First-principles data

Crystal  Symmetry  Case  Functional  Remark  Result  lab value
rutile titanium(IV) oxide(100) surface  P4<sub>2</sub>/mnm  6.9 Å thick layer  DFT-PBE  -  ionization potential (IP) 7.81 eV  TiO2 (P42/mnm): ionisation energy 8 eV ((110) face)
Pb2SeTe  R-3m  (11-20) surface, 8.9 Å film  HSE06@PBE  -  ionization potential (IP) 4.97 eV  -
GaInTe<sub>2</sub>  R-3m  zinc incorporated on the indium sublattice (Zn<sub>In</sub>), substituted fraction x = 1/7  DFT-PBEsol  -  lattice constant a 4.212 Å; c 20.40 Å; mean distance between the dopant and its 6 nearest neighbours 2.897 Å; per-atom volume change ΔV/V<sub>0</sub> -1.899 %  -
HgI<sub>4</sub>Mg  P2<sub>1</sub>/m  -  PBE+D3(BJ)  -  mean interlayer d-spacing 6.320 Å  -
Co<sub>2</sub>Mn(0001) surface  P-3m1  6.0 Å thick layer  DFT-PBE  doubtful  DOS(E<sub>F</sub>) 1.490 states/eV per atom  -
Al<sub>5</sub>As<sub>3</sub>GaP<sub>3</sub>  Cm  -  PBEsol+D3  doubtful: it includes the strain energy of another functional's geometry  enthalpy of mixing ΔH<sub>mix</sub> from the R3m end members Al<sub>2</sub>PAs and Ga<sub>2</sub>PAs 4.649 meV atom⁻¹  -
Al<sub>2</sub>GaInO<sub>6</sub>  R3  tin incorporated on the aluminum sublattice (Sn<sub>Al</sub>) (site 2 of 2), substituted fraction x = 1/8  DFT (LDA)  doubtful: it includes the strain energy of another functional's geometry  substitutional energy 5.96 eV  -
TiSiC2  P3m1  -  HSE03  -  computed maximum gap around the Fermi energy 1.649 eV; computed HOMO-LUMO gap 1.649 eV  -